First-principles data

According to r2SCAN, Zr9TiIn2 (space group P4/mmm, No. 123) has a theoretical density of 6.84 g/cc, a ΔE vs. competing phases of 31 meV/atom, an energy of cohesion of 5.23 eV/atom and a density of states at the Fermi level of 0.89 per eV per atom.
At the r²SCAN+U, scaled to measurement level, MgP2O6 (space group C2/c, No. 15) shows a r²SCAN+U emission energy E_em of Mn²⁺ of 2.03 eV.
According to r²SCAN+rVV10, against HSE06's band edges, a Mn interstitial (Mn_i) in CuAu-ordered InGaSb2 has a deepest defect level measured from the nearest band edge of 0.11 eV.
According to revTPSS, Cu5Ge2 (space group Cmcm) has a theoretical density of 8.46 g/cc and a density of states at the Fermi level of 0.34 per eV per atom.
At the r2SCAN level, the FeCoGe4(100) surface (space group Cmmm, No. 65) shows an E_surf of 1.16 J m⁻².
At the r2SCAN level, ZrAl2 (space group Fd-3m, No. 227) shows a computed band gap of 0.00 eV. Experiment gives ZrAl2 (P63/mmc) a band gap of 0 eV (a metal, no gap).
At the r2SCAN level, half-Heusler LiZnAs (space group F-43m, No. 216) shows a modulus of elasticity in shear of 47 GPa and a modulus of elasticity of 112 GPa.
According to r2SCAN, Fe6Sn23 (space group Fm-3m, No. 225) has a V/N of 23.0 Å^3/atom.
According to r2SCAN, the (01-12) surface of L11 PdPt (space group R-3m) has an electron work function of 5.46 eV.
At the r2SCAN level, GeSiTe3 (space group P21/c, No. 14) shows a theoretical density of 4.41 g/cc, a ΔE vs. competing phases of 60 meV/atom and an energy of cohesion of 3.10 eV/atom.
At the r2SCAN level, Li2SnF6 (space group P42/mnm, No. 136) shows an electron polaron level below the CBM of 3.53 eV, an electron self-trapping energy of 1.29 eV and an E_ST (electron localised on a metal or metalloid) of 1.29 eV.
According to the study of a defect (r²SCAN, against HSE06's band edges), interstitial C in Cu2CdSnSe3S (space group Cm) has a mid-gap defect formation energy in the most favourable chemical-potential limit of 3.71 eV and an interstitial E_f at E_F = E_g/2 (elemental chemical potential) of 3.71 eV.
At the r2SCAN level, thortveitite-type In2Si2O7 shows a bulk modulus B of 171 GPa.
According to r²SCAN+rVV10, UGeTe4 (space group Cmc21, No. 36) has a theoretical density of 7.03 g/cc, a ΔE vs. competing phases of 32 meV/atom and an energy of cohesion of 3.88 eV/atom.
At the r2SCAN level, Pu2In3Bi3 (space group Pmmm, No. 47) shows a net magnetization of 0.00 Bohr magnetons per atom.
According to PBEsol, InGe2Bi (space group I-42d, No. 122) (compare: elements) has a GGA-PBEsol atomic volume of 30.51 Å^3/atom and a PBEsol formation enthalpy ΔH_f at 0 K of 0.192 eV/atom.
At the r2SCAN level, the cubic spinel ZnGa2O4(100) surface shows a semilocal EA of 3.62 eV and a semilocal IP of 6.85 eV.
At the the study of a defect (r²SCAN, against HSE06's band edges) level, Si on P's site in Cu3POSe3 (space group Cm) shows a mid-gap defect formation energy in the most favourable chemical-potential limit of 2.84 eV.
At the r2SCAN level, Cu2SiS3 (space group Imm2, No. 44) shows a computed band gap of 0.39 eV. Experiment gives Cu2SiS3 (Cc) a band gap of 2.56 eV (powder).
At the DD-r²SCANH with spin-orbit coupling level, Ag2SiS3 (space group P21/c, No. 14) shows a computed band gap of 2.95 eV.
At the a learned potential (on structures that it relaxed and DFT didn't) level, NbZn2Al (space group P4/mmm) (ion: Zn, by: vacancy, directions: 1) shows an E_m(V_Zn) along the lowest-barrier path (MLIP) of 1.06 eV.
At the r2SCAN level, alpha-TeO2 (space group P41212) shows a net magnetization of 0.00 Bohr magnetons per atom.
At the r2SCAN level, the TiIn(100) surface (space group P4/mmm, No. 123) shows an E_surf of 1.29 J m⁻².
According to r2SCAN, Y6Bi17WO36 (space group P1, No. 1) has a V/N of 17.2 Å^3/atom.